{"compound": "V2Mg3O8", "space_group": "Cmce", "method": "r2SCAN", "ρ_calc [g/cm^3]": 3.52, "energy above the lowest-energy combination of other phases [meV per atom]": -28, "atomization energy per atom [eV atom⁻¹]": 5.70, "expt.": "density = 3.473 g/cm³ (orthorhombic, calculated from X-ray cell)"}
{"compound": "W2FeYO8", "space_group": "P-1", "method": "r2SCAN+U", "volume [Å³/atom]": 11.8}
{"compound": "hexagonal diamond Si", "space_group": "P63/mmc", "method": "LAK", "total magnetic moment per atom [μB per atom]": 0.00}
{"compound": "LaNa3O3", "space_group": "P-31m", "method": "r2SCAN", "ρ_calc [g/cm^3]": 3.87, "energy above the lowest-energy combination of other phases [meV per atom]": 131, "atomization energy per atom [eV atom⁻¹]": 4.34}
{"compound": "fluorite-type MnF2", "method": "r2SCAN+U", "shear modulus G [GPa]": 37, "Young modulus [GPa]": 101, "expt.": "MnF2 (rutile, P42/mnm): shear modulus = 29.99 GPa (293 K, Hill average of single-crystal constants, pulse ultrasonic)"}
{"compound": "Mg4Bi2O9", "space_group": "P-3c1", "method": "HSE06", "calculated bandgap energy [eV]": 3.03}
{"compound": "IrSbS", "space_group": "Pca21", "method": "r2SCAN+rVV10", "bulk modulus [GPa]": 160}
{"compound": "TiZrC", "space_group": "C2/m", "method": "r2SCAN", "ρ_calc [g/cm^3]": 5.49, "energy above the lowest-energy combination of other phases [meV per atom]": 49, "atomization energy per atom [eV atom⁻¹]": 6.70, "electronic DOS g(E_F) [per eV per atom]": 0.64}
{"compound": "Sr2AgPb2FeO6", "space_group": "Pnc2", "method": "r2SCAN+U", "ρ_calc [g/cm^3]": 7.31, "energy above the lowest-energy combination of other phases [meV per atom]": 17}
{"compound": "rock salt ScN", "method": "r2SCAN", "bulk modulus [GPa]": 213, "expt.": "bulk modulus = 221 GPa (powder, synchrotron XRD in a diamond anvil cell to 53.9 GPa)"}
{"compound": "InScTe3(40-1) surface", "space_group": "C2/m", "method": "r2SCAN", "surface formation energy [J m⁻²]": 0.22}
{"compound": "HgY2O4", "space_group": "C2/m", "method": "r2SCAN", "total magnetic moment per atom [μB per atom]": 0.00}
{"compound": "CaAuSb", "space_group": "P63/mmc", "method": "r2SCAN+rVV10", "ρ_calc [g/cm^3]": 7.91, "energy above the lowest-energy combination of other phases [meV per atom]": 10, "atomization energy per atom [eV atom⁻¹]": 3.84, "electronic DOS g(E_F) [per eV per atom]": 0.04}
{"compound": "chalcopyrite AlCuSe2", "method": "AFQMC on cohesion (against r2SCAN)", "ΔE_coh (AFQMC − DFT) [eV atom⁻¹]": 0.04}
{"compound": "sulvanite-type NbCu3Te4", "method": "an optimally tuned hybrid (PBE-based)", "tuned fraction of short-range exact exchange [%]": 23.3, "⟨r²⟩ − ⟨r⟩² of the Wannier function used for tuning [Å²]": 3.36}
{"compound": "chalcopyrite InAgSe2", "space_group": "I-42d", "method": "r2SCAN+rVV10", "shear modulus G [GPa]": 12, "Young modulus [GPa]": 34}